Computed values

crystal	space group	system	functional	computed smallest direct gap [eV]	observed
ferroelectric LiTaO3	R3c	-	BLYP	3.73	smallest direct gap = 4.9 eV (298 K)
beta-ruthenium tetraphosphide	P-1	r2SCAN-optimized structure	DD-r2SCANH with spin-orbit coupling	1.87	band gap = 0.64 eV (h, triclinic, powder, 400 to 550 K, thermal gap, twice the resistivity activation energy, resistivity vs temperature)
orthorhombic cesium lead tribromide	Pnma	after r2SCAN+rVV10 structural relaxation	CAM-B3LYP	5.10	-
TaTlS3	Pnma	-	B3LYP	1.99	optical gap = 0.78 eV (at an unstated temperature)
CABB	Fm-3m	-	r2SCAN+rVV10	2.68	Cs2AgBiBr6 (Fm-3m): smallest direct gap = 2.5 eV (film, optical absorption)
antifluorite sodium selenide	-	-	r2SCAN0	3.99	-
β-strontium cyanamide	R-3m	r2SCAN-optimized structure	GLLB-SC	7.24	-
portlandite (hydrated lime)	-	-	rev-vdW-DF2	4.22	-